Computed values

At the rVV10 level, VFeO3 (R3) shows a density of states within about 0.2 eV of the Fermi energy of 0.833 states/eV per atom, a degree of spin polarisation around EF of 16.72 % and a largest on-site spin moment of 3.107 μB.
At the HSE06 hybrid DFT level, ordered RbCl0.25Br0.75 (Pm-3m) (-2.4% uniaxial strain along [110]) shows a calculated bandgap energy of 5.51 eV.
At the DFT-LDA level, NaLi2O9 (Imm2) shows an average volume per atom of 9.7 Å³/atom.
According to HISS, ordered Mg0.5Hg0.5S0.75Se0.25 (R3m) (-1% biaxial strain in the (11-20) plane) has a calculated direct gap Eg,dir of 1.494 eV, a strain-induced change in total energy of 1.432 meV per atom and an avg. in-plane stress (+ = tension) of -0.923 GPa.
According to DFT (PBEsol), SnSiO4 (Cmmm) (+4.5% shear strain between [001] and [010]) has a lowest Γ-point phonon frequency excluding acoustic modes (imaginary reported as negative) of 134.6 1/cm, a Tr(κL)/3 at room temperature of 25.11 W/m-K and a Tr(κL)/3 at room temperature with zero isotopic mass variance of 26.04 W/m-K.
At the DFT-LDA level, ordered Ba0.5Ca0.5Cu2In (Pmm2) (remark: doubtful: it includes the strain energy of another functional's geometry) shows a ΔHf of -0.16 eV per atom.
According to r2SCAN+D3(BJ), Al3GaP2As2 (Amm2) (-1.6% uniaxial strain along [100]) has a calculated bandgap energy of 1.41 eV.
According to r2SCAN meta-GGA, Fr4BiAsSb4 (Fmm2) has a crystallographic density Dx of 5.378 g/cm³, a nearest-neighbor distance averaged over all atoms of 3.231 angstrom, a unit-cell edge length a of 10.34 angstrom, a length of lattice vector b of 11.57 angstrom, a c of 17.17 angstrom and an average distance from the Sb site to its first coordination shell of 2.713 angstrom.
At the DFT (PBEsol) level, ZrMoSi6 (P4/mmm) shows an average volume per atom of 14.5 Å³/atom.
According to DFT (PBEsol), tetragonal tungstia (P4/ncc) (+1.5% uniaxial strain along [110]) has a strain-induced change in total energy of 1.779 meV per atom and a uniaxial stress (tension positive) of 2.607 GPa.
At the rev-vdW-DF2 level, Ti2AlC MAX phase (P6_3/mmc) shows a density of states within about 0.2 eV of the Fermi energy of 0.355 states/eV per atom.
According to DFT (PBEsol), BaPtZn2Si (I4mm) has an ab-plane ρ × λ of 16.27 10⁻¹⁶ Ω m², a ρλ figure of merit for c-axis transport of 17.68 10⁻¹⁶ Ω m², a ν (Hill average) of 0.332, a longitudinal wave velocity of the polycrystalline aggregate of 3.833 km s⁻¹, a polycrystalline transverse sound velocity of 1.923 km s⁻¹ and a ΘD (elastic) of 236.6 K.
At the DFT (PBEsol) level, Al3Ga2NPAs3 (Cm) shows a directionally averaged hole effective mass (harmonic mean) of 0.398 mₑ, a highest phonon frequency at q = 0 for the cell used in the calculation of 643.6 1/cm and an alloy formation enthalpy from the Cm parent compounds Ga5NPAs3 and Al5NPAs3 of 45.41 meV per atom.
At the r2SCAN meta-GGA level, β-Ga2O3 (C2/m) (+2.4% biaxial strain in the (100) plane, other dimensions held) shows a lowest Γ-point phonon frequency excluding acoustic modes (imaginary reported as negative) of 107.1 1/cm, a mean high-frequency relative permittivity of 3.873 and a direction-averaged n(0) of 1.968. When unstrained Ga2O3 (β, C2/m) is measured, the electronic permittivity is 3.6 and the refractive index is 1.95 (at 800 nm, approximate, anisotropy very small).
At the r2SCAN meta-GGA level, HfTi2SiO8 (Cmm2) shows an average volume per atom of 10.2 Å³/atom.
According to HSE06 hybrid DFT, Hf2ZrGa3 (Cmmm) (+2.25% biaxial strain in the (001) plane, other dimensions held) has a calculated bandgap energy of 0.00 eV.
At the r2SCAN meta-GGA level, Tl2SCl6 (Immm) shows a crystallographic density Dx of 4.612 g/cm³, a nearest-neighbor distance averaged over all atoms of 2.583 angstrom, a unit-cell edge length a of 6.928 angstrom, a length of lattice vector b of 6.930 angstrom, a c of 9.803 angstrom and an avg. NN distance at the Tl site (12 neighbors) of 3.467 angstrom.
According to PBEsol+U, BeZn4S5 (I-4m2) has an average volume per atom of 17.5 Å³/atom.
According to DFT (PBEsol), Na3ZnF6 (R3) has a C44 of 20.75 GPa, a ν (Hill average) of 0.326, a longitudinal wave velocity of the polycrystalline aggregate of 4.648 km s⁻¹, a polycrystalline transverse sound velocity of 2.362 km s⁻¹ and a ΘD (elastic) of 335.4 K.
At the HSE06 hybrid DFT level, Y2NiZnSi2 (Pmm2) shows a compression modulus of 97 GPa.
At the DFT (PBEsol) level, yttrium nickelate (R-3c) shows a calculated bandgap energy of 0.00 eV.
According to r2SCAN+rVV10, Mg2RhAu4 (I4/mmm) has a density of states within about 0.2 eV of the Fermi energy of 0.318 states/eV per atom.
According to TM, C2Si3 (Cm) (remark: doubtful: it includes the strain energy of another functional's geometry) has a ΔHf of 0.41 eV per atom.
At the MACE-MPA-0 (machine-learned potential) level, Pd2AgZn (P4/mmm) shows a C44 of 68.48 GPa, a ν (Hill average) of 0.338, a longitudinal wave velocity of the polycrystalline aggregate of 4.162 km s⁻¹, a polycrystalline transverse sound velocity of 2.059 km s⁻¹ and a ΘD (elastic) of 275.5 K.
According to HSE06+D3(BJ), 2H-stannic sulfide (P-3m1) has a calculated bandgap energy of 2.21 eV. In experiments on it, the band gap is 2.29 eV (300 K, piezoreflectance).
At the HSE06 hybrid DFT level, aluminium orthophosphate (Cmmm) shows a calculated direct gap Eg,dir of 5.470 eV.
According to MS0, ordered Mo0.5W0.5Se3 (P4/n) has a ΔHf of -0.08 eV per atom.
At the r2SCAN+rVV10 level, ordered Sn0.5Ge0.5S0.25Se0.75 (Pm) (+2% biaxial strain in the (001) plane) shows a strain-induced change in total energy of 4.797 meV per atom and an avg. in-plane stress (+ = tension) of 1.482 GPa.
At the r2SCAN meta-GGA level, LaRhF6 (R-3) shows a compression modulus of 17 GPa.
According to r2SCAN meta-GGA, Hf5Cr (P4/mmm) (remark: without LO-TO splitting) has a highest Γ-point phonon frequency of 187 1/cm.
At the BEEF-vdW level, Si6CSn2Ge3 (C2) (+1.6% biaxial strain in the (001) plane) shows a lowest Γ-point phonon frequency excluding acoustic modes (imaginary reported as negative) of 76.03 1/cm.
At the DFT (PBEsol) level, Ac2SeSBr2 (P-4m2) shows a conduction-band effective mass of 0.55 mₑ.